Q: What does r²SCANh give for Bi2S3 (R-3c)?
A: The atomic volume is 28 Å^3/atom.
Experiment gives Bi2S3 (Pnma) a volume of 25.36 Å³/atom (diffraction).

Q: What does PBEsol give for MoCo2CuAl4 (R-3m)?
A: The atomic volume is 13 Å^3/atom.